Formula  Symmetry  System  Functional  Remark  Highest optical phonon frequency at Γ [cm-1]  lab value
As2CdCuLa  P3m1, trigonal  -  PET-OMAD-S (machine-learned potential)  without LO-TO splitting  193  -
barium calcium tungstate  Fm-3m, cubic  -  PBEsol  without LO-TO splitting  836  highest zone-centre phonon 838 cm⁻¹ (powder, Raman)
HfInSn  Cmcm  -  PET-MAD-S 1.6 (machine-learned potential)  without LO-TO splitting  176  -
AgCu2SbTe4  I-42m  -  PBEsol  without LO-TO splitting  185  -
tribromofluoromethane  Pnma, orthorhombic  at 1.5 GPa  r²SCAN+D3(BJ)  without LO-TO splitting  1061  -
MnFe3Ga4  P4/mmm  -  PBEsol  without LO-TO splitting  267  -
Fe3Mo2Ni4  C2/m, monoclinic  -  SevenNet-l3i5 (machine-learned potential)  without LO-TO splitting  254  -
dhcp Al  P63/mmc  -  PBEsol  without LO-TO splitting  324  -
CoGe3Pd3Zr2  Amm2, orthorhombic  -  SevenNet-l3i5 (machine-learned potential)  doubtful: it relaxed to a cell whose proportions differ from the given one's by over 8%; without LO-TO splitting  253  -
Ba2GaNbO6  P4/mmm, tetragonal  -1.6% uniaxial strain along [100]  MACE-MPA-0 (machine-learned potential)  without LO-TO splitting  645  -
CsMg2NaP2  P4mm, tetragonal  -  PBEsol  without LO-TO splitting  346  -
BeMg2Se2Te  P3m1, trigonal  -  PBEsol  without LO-TO splitting  507  -